Calculated properties

Ti2TaW3 (space group P3m1) (-0.8% biaxial strain in the (0001) plane) was studied in DFT (PBEsol), where its mean density of states in a window of roughly ±0.2 eV centred on EF equals 1.061 states/eV per atom, its total energy per atom referenced to zero strain equals 2.587 meV/atom and its mean biaxial stress (tension positive) equals -2.824 GPa.
barium aluminum tantalate (space group Fm3̄m, No. 225) (starting from the Fm-3m structure) was studied in DFT-LDA, where its G_VRH equals 112.7 GPa, its E_Hill equals 282.5 GPa, its elastic stiffness c11 equals 301.4 GPa, its elastic stiffness c12 equals 136.0 GPa and its elastic stiffness c44 equals 138.6 GPa.
Within r2SCAN meta-GGA, fcc cobalt is found to have a mean density of states in a window of roughly ±0.2 eV centred on EF of 0.650 states/eV per atom, an avg. Fermi velocity vF of 5.526 10⁵ m/s, an electron spin polarization in an energy window around EF of -61.52 % and a maximum local spin moment of 1.990 μB. When Co (cubic close-packed (fcc), nanocrystalline, Fm-3m) is measured, the ordered moment is 1.8 μB (film, 21.6 nm, for Co, 300 K, SQUID magnetometry).
WMo3S4Te4 (space group Pm) (+3% biaxial strain in the (001) plane, other dimensions held) was studied in rev-vdW-DF2, where its calculated bandgap energy equals 0.38 eV.
Within DFT-LDA, hexagonal graphite (carbon) ((0001)-plane biaxial strain: -1.6%) (remark: without LO-TO splitting) is found to have a top zone-centre optical mode of 1708 cm-1. Experimentally, unstrained C (graphite, P63/mmc) has a highest zone-centre phonon of 1588 cm⁻¹ (E1u infrared-active mode, infrared spectroscopy).
IrHf₂VO₈ (space group Cmm2, No. 35) was studied in DFT-LDA, where its formation energy from the elements equals -2.90 eV/atom.
ζ-dimanganese nitride (uniaxial strain ∥ [001]: +2.4%) was studied in r2SCAN meta-GGA, where its total magnetic moment per atom equals 1.67 Bohr magnetons per atom.
FeCoPtNi (space group Pmmm, No. 47) ((001)-plane biaxial strain: +0.75%) was studied in DFT (PBE), where its a-axis length equals 3.672 angstrom, its unit cell dimension b equals 3.690 angstrom, its length of lattice vector c equals 3.708 angstrom, its calculated density equals 12.18 g/cc, its average nearest-neighbour interatomic distance equals 2.603 angstrom and its shortest Ni–X distance (X in the first shell) equals 2.603 angstrom.
TaNbO₅ (space group Cm, No. 8) was studied in DFT (PBE), where its mean atomic volume equals 14.2 Å³ per atom.
Within GFN1-xTB (tight binding), 8H-silicon carbide (uniaxial strain ∥ [11̄00]: -1.6%) is found to have an orientationally averaged effective hole mass (harmonic average) of 0.995 mₑ. Experiment gives unstrained SiC (4H, P63mc) a hole mass of 1 m_e (density-of-states).
Within DFT (PBEsol), Pb₄SSe₃ (space group R3̄m, No. 166) is found to have an a-axis length of 4.280 angstrom, a length of lattice vector c of 41.92 angstrom, a calculated density of 8.225 g/cc, an average nearest-neighbour interatomic distance of 3.016 angstrom, a shortest S–X distance (X in the first shell) of 2.969 angstrom and a longest S bond length in the first coordination shell of 2.969 angstrom.
Within GLLB-SC, YGaAl4N6 (space group Cm) (+1% biaxial strain in the (001) plane) is found to have an effective mass of electrons of 0.30 mₑ.
Pb₂SnHgTe₄ (space group P4/mmm, No. 123) was studied in DFT (PBEsol), where its mean density of states in a window of roughly ±0.4 eV centred on EF equals 0.271 states/eV per atom and its E − E(P4mm ordering) equals 0.613 meV/atom.
magnesium ferrite (space group I4₁/amd, No. 141) ((100)-plane biaxial strain: +2.4%) was studied in rigid-ion Morse (force field) (remark: doubtful), where its total energy per atom referenced to zero strain equals 11.28 meV/atom and its mean biaxial stress (tension positive) equals 7.245 GPa.
B2 WMo was studied in EAM (force field), where its ΔE relative to Cmm2 equals 13.82 meV/atom.
VNbO₄ (space group Cmmm, No. 65) was studied in r2SCAN meta-GGA, where its mean density of states in a window of roughly ±0.2 eV centred on EF equals 0.357 states/eV per atom, its electron spin polarization in an energy window around EF equals 95.92 % and its maximum local spin moment equals 1.776 μB.